Crystal, Space group, Case, observed, Functional, Remark, Result
AlBi2LaO6, "R3, no. 146", -, -, GGA-PBE, -, volume 14.8 Å³/atom
SnZnSi2O7, "C2, no. 5", -, -, GGA-PBEsol, -, volume 11.3 Å³/atom
Ta2TiC3, P-3m1, -, -, r²SCAN, "doubtful: the average over energy may be far from the value at the Fermi level itself, and can even change the other way", density of states within about 0.2 eV of the Fermi level 0.306 states/eV per atom
AlFe2BiO6, "R3, no. 146", -, -, r²SCAN, -, largest spin moment on one atom 3.976 μB
ordered RuGe0.5Si0.5, "P2_1, no. 4", -2.25% uniaxial deformation along [010], -, WC, -, volume 13.5 Å³/atom
Laves phase CsBi2, Fd-3m, -, -, r²SCAN, -, volume 39.1 Å³/atom
Ni9Pt2Fe, "P4/mmm, no. 123", +2% uniaxial deformation along [001], -, EAM (force field), -, volume 11.3 Å³/atom
Ta3SbSe10, "Pmm2, no. 25", -, -, SevenNet-l3i5 (machine-learned potential), -, lowest optical phonon at the zone centre (negative if imaginary) -137.1 cm⁻¹
Mo2WNb2, "I4/mmm, no. 139", -1.5% uniaxial deformation along [100], -, GGA-PBE, -, volume 16.5 Å³/atom
ordered Mg0.5Zn0.5O, "Pmc2_1, no. 26", +2% uniaxial deformation along [100], -, r²SCAN, -, lattice constant a 3.330 Å; lattice constant b 5.568 Å; lattice constant c 5.117 Å; density 4.260 g/cm³; mean distance to the nearest neighbour 1.970 Å; shortest distance from Mg to its first shell of neighbours 1.966 Å
Ru3MoZr2Si3, "Amm2, no. 38", -1% uniaxial deformation along [100], -, GGA-PBEsol, -, volume 14.9 Å³/atom
NiRuSi4, "R-3m, no. 166", at p = 2 GPa, -, rev-vdW-DF2, -, density of states within about 0.2 eV of the Fermi level 0.337 states/eV per atom
inverse Heusler Mn2CoGe, F-43m, +0.5% uniaxial strain along [001], "unstrained Mn2CoGe (F-43m): saturation moment per atom = 0.7475 μB (polycrystal, 5 K, SQUID)", SCAN, doubtful, net moment 0.75 μB/atom
anti-Ruddlesden-Popper Ca4Sb2O, "I4/mmm, no. 139", "+1.6% biaxial strain parallel to (001), zero out-of-plane strain", -, GGA-PBEsol, -, mean distance to the nearest neighbour 2.676 Å; shortest distance from Sb to its first shell of neighbours 3.178 Å; longest distance from Sb to its first shell of neighbours 3.364 Å
Sn2GeSiO8, "Cmmm, no. 65", "biaxial ε_∥ = -1.5%, (010) plane", -, GGA-PBEsol, -, static permittivity 13.2
NbC, "Fm-3m, no. 225", constrained to the VC lattice, "unstrained NbC (B1, Fm-3m): shear modulus = 188 GPa (300 K); unstrained NbC (cubic, Fm-3m): Young's modulus = 500 GPa (300 to 700 K)", GGA-PBEsol, -, density of states within about 0.2 eV of the Fermi level 0.285 states/eV per atom; mean Fermi velocity 9.594 10⁵ m/s; shear modulus (Hill average) 371.2 GPa; Young's modulus (Hill average) 957.3 GPa; elastic constant C11 1698 GPa; elastic constant C12 288.2 GPa
MoSiC2, "P-4m2, no. 115", -, -, GGA-PBE, -, density of states within about 0.2 eV of the Fermi level 0.702 states/eV per atom; mean Fermi velocity 3.706 10⁵ m/s
MnCu6O8, "R-3m, no. 166", -, -, MACE-MPA-0 (machine-learned potential), without LO-TO splitting, top optical phonon 509 cm-1
SnTi2Pb3O9, "P4mm, no. 99", "biaxial ε_∥ = -2.4%, (001) plane", -, r²SCAN, -, volume 13.5 Å³/atom
CdCl2, "R-3m, no. 166", -, "band gap = 6.4 eV (single crystal, near-normal-incidence reflectance)", rev-vdW-DF2, -, theoretical smallest direct gap 3.456 eV
VNa3Ge2O7, "P6_3/mmc, no. 194", -, -, PBE+U, -, energy of formation -2.09 eV/atom
Na2K2PBr, "P4mm, no. 99", -, -, GGA-PBE, -, shear modulus (Hill average) 7.38 GPa; Young's modulus (Hill average) 19.02 GPa; elastic constant C11 33.85 GPa; elastic constant C12 0.88 GPa; elastic constant C13 11.38 GPa
HgCd2S3, "I-4m2, no. 119", -, -, vdW-DF-cx, -, theoretical smallest direct gap 0.613 eV
Cd3SeTe2, "P3m1, no. 156", -1% uniaxial deformation along [0001], -, GGA-PBEsol, -, volume 32.2 Å³/atom
Ti6CN5, "P2/m, no. 10", +3% uniaxial deformation along [010], -, GFN1-xTB (tight binding), -, volume 9.4 Å³/atom
3R-MoSSe, R3m, -, -, r2SCAN+rVV10, doubtful: it includes the strain energy of another functional's geometry, energy of formation -0.89 eV/atom
HfZrMn4, P63mc, no spin, -, GGA-PBE, -, theoretical band gap 0.00 eV
ordered Si0.5Sn0.5, "Fm-3m, no. 225", -, -, GGA-PBEsol, doubtful: it includes the strain energy of another functional's geometry, energy relative to the Amm2 structure 4.01 meV/atom
Cd2BaCSe, "P3m1, no. 156", -, -, PET-MAD-S 1.6+D3(BJ) (machine-learned potential), -, elastic constant C44 36.93 GPa; Poisson's ratio (Hill average) 0.264; longitudinal speed of sound in a polycrystal 3.984 km/s; transverse speed of sound in a polycrystal 2.255 km/s; elastic Debye temperature 261.2 K
Al4TeSeP2, "Fmm2, no. 42", at p = 1.5 GPa, -, GGA-PBEsol, -, density of states within about 0.2 eV of the Fermi level 0.319 states/eV per atom
hexagonal LaCl3, -, -, -, PET-MAD-S 1.6 (machine-learned potential), -, lowest optical phonon at the zone centre (negative if imaginary) 84.53 cm⁻¹
8H-SiC, P63mc, +1.6% uniaxial strain along [1-100], "unstrained SiC (8-layer polytype, P63mc): volume = 10.34 Å³/atom (diffraction)", PET-MAD-S 1.6+D3(BJ) (machine-learned potential), -, volume 10.4 Å³/atom